Computed values

* monoclinic Li4NbAg3O8 in C2/m: DFT-PBEsol volume 11 Å³/atom
* orthorhombic KScSn2O6 in Pmm2, -1.5% biaxial strain in the (010) plane: PET-OMat-S (machine-learned potential) volume 14 Å³/atom
* beta-NiMn: DFT (LDA) volume 11 Å³/atom; vs observed: volume 13.23 Å³/atom (diffraction)
* rhombohedral CePbAl2O6 in R32, -1.2% biaxial strain in the (0001) plane: SevenNet-l3i5 (machine-learned potential) volume 11 Å³/atom
* monoclinic RuNi3Ge2Si2 in Pm: DFT-PBE volume 13 Å³/atom
* Ti2GaAl in Cmmm, +1.5% biaxial strain in the (100) plane: PET-OMat-S (machine-learned potential) volume 16 Å³/atom
* Li3Ga in Fm-3m, +0.5% uniaxial strain along [111]: DFT-PBE volume 16 Å³/atom
* orthorhombic FePtNi2 in Pmma, -2.4% uniaxial strain along [100]: DFT-PBEsol volume 12 Å³/atom
* tetragonal KLaTi2O6 in I-42m: MACE-MPA-0 (machine-learned potential) volume 12 Å³/atom
* Ta2TiCo9 in P-3m1, -1.2% uniaxial strain along [0001]: DFT-PBE volume 12 Å³/atom
* YSc2Ga2N5 in I4mm: DFT-PBEsol volume 11 Å³/atom
* cubic perovskite BaZrO3, at 1.5 GPa: DFT-PBE volume 15 Å³/atom; vs observed: BaZrO3 (Pm-3m) at ambient pressure: volume 14.73 Å³/atom (diffraction)
* orthorhombic ZrTiGe2 in Pmma: DFT-PBEsol volume 17 Å³/atom
* LiCrSi2O6 in C2/c, no spin: r²SCAN+rVV10 volume 10 Å³/atom; vs observed: LiCrSi2O6 (C2/c): volume 10.15 Å³/atom (335 K, diffraction)
* monoclinic Ga6N5P in Cm, +4.5% biaxial strain in the (001) plane: DFT-PBEsol volume 13 Å³/atom
* orthorhombic GdRhAg in Pnma: PBE+U volume 21 Å³/atom
* hexagonal CaPb2 in P63/mmc: r²SCAN+SOC volume 32 Å³/atom
* rock-salt AgBr, +1% biaxial strain in the (111) plane: PET-MAD-S 1.6+D3(BJ) (machine-learned potential) volume 24 Å³/atom; vs observed: unstrained AgBr (Fm-3m): volume 24.07 Å³/atom (diffraction)
* spinel In2CdS4: DFT (LDA) volume 22 Å³/atom; vs observed: volume 22.48 Å³/atom (diffraction)
* β-Si3N4 in P63/m, started as P63/m: DFT (LDA) volume 10 Å³/atom; vs observed: volume 10.39 Å³/atom (150 K, diffraction)
* monoclinic PtNi3 in C2/m, -0.5% uniaxial strain along [001]: MEAM (force field) volume 12 Å³/atom
* tetragonal PdIn2Sn2 in I4mm: PET-OMAD-S (machine-learned potential) volume 23 Å³/atom
* cubic CuAgO in F-43m: SevenNet-0 (machine-learned potential) volume 14 Å³/atom
* hexagonal TiSiC2 in P63mc, -1.5% uniaxial strain along [1-100]: SevenNet-l3i5 (machine-learned potential) volume 12 Å³/atom
* hexagonal V2GaN in P63/mmc, +1% uniaxial strain along [0001]: DFT-PBEsol volume 12 Å³/atom
* rhombohedral TiVO3 in R3c: MACE-MPA-0 (machine-learned potential) volume 11 Å³/atom
* orthorhombic ZrTaGe2 in Pmm2, -0.8% uniaxial strain along [010]: DFT-PBEsol volume 18 Å³/atom
* Ge2PbSiN4 in I-4: DFT-PBE volume 14 Å³/atom
* Sc4BN5 in C2/m: r²SCAN+rVV10 volume 10 Å³/atom
* rhombohedral Li5Cl4Br in R-3m: DFT-PBEsol volume 17 Å³/atom
* orthorhombic HfTi3O8 in Cmmm, -1.5% biaxial strain in the (010) plane: DFT-PBEsol volume 11 Å³/atom
* ilmenite-type MgTiO3, at 2.5 GPa: PET-MAD-S 1.6 (machine-learned potential) volume 10 Å³/atom; vs observed: MgTiO3 (R-3) at ambient pressure: volume 10.25 Å³/atom (diffraction)